{"compound": "magnesium titanium oxide (Mg2Ti3O8)", "space_group": "No. 186", "method": "HSE06", "calculated Eg (direct) [eV]": 4.51}
{"compound": "indium niobium fluoride (InNbF8)", "space_group": "No. 1", "method": "r2SCAN+rVV10", "calculated Eg (direct) [eV]": 4.75}
{"compound": "barium bismuth iodide (Ba2BiI)", "space_group": "No. 15", "method": "HSE06", "calculated Eg (direct) [eV]": 1.26, "calculated electronic band gap Eg with SOC included [eV]": 0.83}
{"compound": "Cd1 S4 Si1 Tl2", "space_group": "No. 121", "method": "HSE06", "calculated Eg (direct) [eV]": 1.72, "calculated electronic band gap Eg with SOC included [eV]": 1.45}
{"compound": "YBiAl2O6", "space_group": "Pmn21", "method": "HSE06", "calculated Eg (direct) [eV]": 4.53, "calculated electronic band gap Eg with SOC included [eV]": 3.46}
{"compound": "rubidium gadolinium scandium oxide (Rb5Gd2Sc3O10)", "space_group": "No. 12", "method": "HSE06", "calculated Eg (direct) [eV]": 4.83, "calculated electronic band gap Eg with SOC included [eV]": 4.80}
{"compound": "B1 Cu1 F6", "space_group": "No. 14", "method": "HSE06", "calculated Eg (direct) [eV]": 2.66}
{"compound": "Ca3Cd2O5", "space_group": "Immm", "method": "HSE06", "calculated Eg (direct) [eV]": 3.04}
{"compound": "KCaVO4", "space_group": "Pnma", "method": "r²SCAN", "calculated Eg (direct) [eV]": 4.15}
{"compound": "C3 Ge1 Si2", "space_group": "No. 36", "method": "HSE06+D3", "calculated Eg (direct) [eV]": 3.21, "calculated electronic band gap Eg with SOC included [eV]": 3.20, "mass per unit volume [g/cc]": 4.33, "energy above the lowest-energy combination of other phases [meV/atom]": 108}
{"compound": "Ca1 O4 Rb2 Si1", "space_group": "No. 82", "method": "HSE06", "calculated Eg (direct) [eV]": 5.04, "calculated electronic band gap Eg with SOC included [eV]": 5.03, "mass per unit volume [g/cc]": 3.49, "energy above the lowest-energy combination of other phases [meV/atom]": 18}
{"compound": "B13 C1 Sc1", "space_group": "No. 46", "method": "HSE06", "calculated Eg (direct) [eV]": 1.40}
{"compound": "SnV2Br6", "space_group": "C2/m", "method": "HSE06", "calculated Eg (direct) [eV]": 2.31}
{"compound": "calcium lead telluride (CaPbTe2)", "space_group": "No. 141", "method": "HSE06", "calculated Eg (direct) [eV]": 1.93, "calculated electronic band gap Eg with SOC included [eV]": 1.14}
{"compound": "beryllium scandium aluminum oxide (Be2Sc2Al4O11)", "space_group": "No. 15", "method": "r²SCAN", "calculated Eg (direct) [eV]": 5.51}
{"compound": "Ga2 S1 Se1", "space_group": "No. 15", "method": "HSE06", "calculated Eg (direct) [eV]": 1.90, "calculated electronic band gap Eg with SOC included [eV]": 1.88, "mass per unit volume [g/cc]": 3.99, "energy above the lowest-energy combination of other phases [meV/atom]": 216}
{"compound": "dysprosium titanate", "space_group": "No. 227", "method": "HSE06", "remark": "4f levels left out", "calculated Eg (direct) [eV]": 4.50}
{"compound": "strontium lanthanum oxide (Sr2La2O5)", "space_group": "No. 166", "method": "HSE06", "calculated Eg (direct) [eV]": 5.24}
{"compound": "Al2 F1 La1 O5 Sr1", "space_group": "No. 63", "method": "HSE06", "calculated Eg (direct) [eV]": 5.20, "calculated electronic band gap Eg with SOC included [eV]": 5.20}
{"compound": "calcium cadmium oxide (CaCdO2)", "space_group": "No. 166", "method": "HSE06", "calculated Eg (direct) [eV]": 3.92, "calculated electronic band gap Eg with SOC included [eV]": 3.35, "observed": "Cd0.5Ca0.5O (alloy, Fm-3m): optical gap = 2.83 eV"}
{"compound": "manganese(II) hexacyanoferrate(II)", "space_group": "No. 162", "method": "HSE06", "calculated Eg (direct) [eV]": 4.93}
{"compound": "Na7 O6 P1", "space_group": "No. 198", "method": "r²SCAN", "calculated Eg (direct) [eV]": 2.62}
{"compound": "MgZnSnO4", "space_group": "I-42d", "method": "HSE06", "calculated Eg (direct) [eV]": 4.03}
{"compound": "PbZr2O6", "space_group": "P21/c", "method": "HSE06", "calculated Eg (direct) [eV]": 2.22}
{"compound": "Co1 I2 Sb1 Sc2", "space_group": "No. 156", "method": "HSE06", "calculated Eg (direct) [eV]": 1.50, "calculated electronic band gap Eg with SOC included [eV]": 1.08}
{"compound": "rubidium tin oxide (Rb2Sn2O3)", "space_group": "No. 199", "method": "HSE06", "calculated Eg (direct) [eV]": 2.15, "calculated electronic band gap Eg with SOC included [eV]": 2.02}
{"compound": "O20 Sb12 Si1", "space_group": "No. 197", "method": "r²SCAN", "calculated Eg (direct) [eV]": 3.09}
{"compound": "Ac1 La1 O2 Te1", "space_group": "No. 63", "method": "HSE06", "calculated Eg (direct) [eV]": 3.07, "mass per unit volume [g/cc]": 7.45}
{"compound": "RbK2NaMg6Sn2O12", "space_group": "C2/m", "method": "HSE06", "calculated Eg (direct) [eV]": 4.66}
{"compound": "Tl8Al4Si2Te3Se11", "space_group": "P1", "method": "HSE06", "calculated Eg (direct) [eV]": 2.32, "calculated electronic band gap Eg with SOC included [eV]": 1.91}
{"compound": "N5 Si4", "space_group": "No. 12", "method": "HSE06", "calculated Eg (direct) [eV]": 4.31}
{"compound": "zinc metatitanate", "space_group": "No. 74", "method": "HSE06", "calculated Eg (direct) [eV]": 4.06, "observed": "ZnTiO3 (R-3): band gap = 3.1 eV"}